DFT results

At the r²SCAN+D3(BJ) level, rhombohedral perovskite Br3CsGe shows a harmonic average of the effective mass of holes over crystal directions of 0.064 mₑ.

At the PET-OMat-S (machine-learned potential) level, Co7W [Pmm2] (biaxially strained by +1.5% in the (100) plane) shows an energy relative to the unstrained structure of 5.338 meV/atom and an average in-plane stress (tensile positive) of 4.979 GPa.

At the PBEsol level, full-Heusler Ga2IrLi shows a lowest q = 0 optical phonon frequency ν_opt (minus sign if imaginary) of 149.1 cm^-1.

At the PBE level, O4TiV [P-421m] (biaxially strained by +1.5% in the (001) plane) shows a mean atomic volume of 10.5 Å3/atom.

According to PBE, Al3GaIn2Sb6 [P3m1] has a Hill-averaged shear modulus G_H of 24.01 GPa, a Young's modulus (Voigt–Reuss–Hill average) of 60.73 GPa, a single-crystal elastic constant C11 of 77.80 GPa, a single-crystal elastic constant C12 of 29.93 GPa, a single-crystal elastic constant C13 of 20.03 GPa and a single-crystal elastic constant C33 of 91.46 GPa.

At the PBEsol level, Si-II (biaxially strained by +2% in the (001) plane) shows a lowest q = 0 optical phonon frequency ν_opt (minus sign if imaginary) of 114.0 cm^-1.

According to rev-vdW-DF2, LaYRh6Al4 [P6/mmm] (remark: doubtful) has a density of states N(E) averaged over approximately E_F ± 0.4 eV of 0.506 states/eV per atom.

At the PBE+U level, CoO8RbRe2 [P-3m1] shows a unit-cell edge length a of 5.839 angstrom and a lattice constant c of 7.639 angstrom.

According to GLLB-SC, Ge2In2O7 [Fd-3m] (biaxially strained by +1.2% in the (001) plane) has a conduction-band effective mass of 0.24 mₑ.

According to PBE, a nanosheet of S4SnTa has a WF of 5.56 eV.

According to GFN1-xTB (tight binding), Mo3S8W [Pmm2] (remark: doubtful: it relaxed to a cell whose proportions differ from the given one's by over 8%) has a conduction-band effective mass of 0.83 mₑ.

According to PET-OMAD-S (machine-learned potential), MgAgCu [Imma] (+2% uniaxial strain along [010]) has an energy relative to the unstrained structure of 1.843 meV/atom and a uniaxial stress (tension positive) of 1.769 GPa.

According to PBEsol, NbSiC2 [P63mc] (at 10 GPa) has a mean atomic volume of 11.6 Å3/atom.

At the PBEsol level, IrMn3N [Pm-3m] (remark: doubtful) shows a density of states N(E) averaged over approximately E_F ± 0.2 eV of 1.280 states/eV per atom.

According to r2SCAN, CHf2N2Nb [Imm2] has a D_calc of 11.76 g cm⁻³, a mean nearest-neighbor separation of 2.228 angstrom, a unit-cell edge length a of 3.191 angstrom, a cell length b of 4.510 angstrom, a lattice constant c of 9.616 angstrom and an average distance from the Nb site to its 6 nearest neighbors of 2.275 angstrom.

At the PBE level, BaMnO3 [P63mc] (spins alternating (0001) planes) (remark: doubtful: it includes the strain energy of another functional's geometry) shows a total energy relative to the ferromagnetically initialized calculation of -177.2 meV per Mn atom.

According to PBEsol, Al3C4HfTa [P-6m2] has a unit-cell edge length a of 3.292 angstrom, a lattice constant c of 21.68 angstrom, a D_calc of 7.973 g cm⁻³, a mean nearest-neighbor separation of 2.068 angstrom, a shortest bond length from Ta to its first coordination sphere of 2.224 angstrom and a maximum distance from Ta to its first-shell neighbors of 2.404 angstrom.

At the WC level, Al2GaPd2Pt [Cmmm] shows a density of states at the Fermi level of 0.317 states/eV per atom.

At the optB86b-vdW+U level, AgGaO2 [P4/mmm] shows a mean magnitude of the group velocity on the Fermi surface of 1.992 10⁵ m/s.

At the r2SCAN level, C2HfTa [Pm] shows a density of states N(E) averaged over approximately E_F ± 0.4 eV of 0.235 states/eV per atom.

At the PBEsol level, RbKCu2O4 [Amm2] (+0.8% biaxial strain in the (001) plane) shows a computed lowest direct bandgap of 1.211 eV.

According to HSE06, a nanosheet of BiBrO has a computed band gap of 3.40 eV.

At the PBE level, SiPSe3 [P21/c] shows a harmonic average of the effective mass of holes over crystal directions of 1.485 mₑ.

According to LDA, CuO4Sn2Zn [P4/nmm] (remark: doubtful: it includes the strain energy of another functional's geometry) has a ΔE_f of -1.29 eV per atom.

According to PET-OMat-S (machine-learned potential), CuInSn [I4mm] has a lowest q = 0 optical phonon frequency ν_opt (minus sign if imaginary) of 40.23 cm^-1.

At the LDA level, Mn3Pt2W3 [P-6m2] (biaxially strained by +1.5% in the (11-20) plane) shows a computed band gap of 0.00 eV.

At the PBE+U level, FeMnO6Sb [P42nm] shows a net magnetic moment μ of 0.89 μ_B/atom.

According to PBE, 19H-CSi [P3m1] (biaxially strained by +2% in the (10-10) plane) has a mean atomic volume of 10.9 Å3/atom. Experimentally, unstrained CSi (P3m1) has a volume of 10.34 Å³/atom (diffraction).

According to PBEsol, Mo2Ti [I4/mmm] has a lowest q = 0 optical phonon frequency ν_opt (minus sign if imaginary) of 225.9 cm^-1.

According to PBE, AsCsH2O4 [P21/m] (remark: doubtful) has a harmonic average of the effective mass of holes over crystal directions of 5.785 mₑ.

At the PBE level, GaPTa [P-62m] (uniaxially strained by +1% along [0001]) shows a mean atomic volume of 16.0 Å3/atom.

At the rev-vdW-DF2 level, GeO2Zn [P4mm] (in the PtGeO2 lattice) shows a mean nearest-neighbor separation of 2.051 angstrom and an average distance from the Zn site to its 4 nearest neighbors of 2.016 angstrom.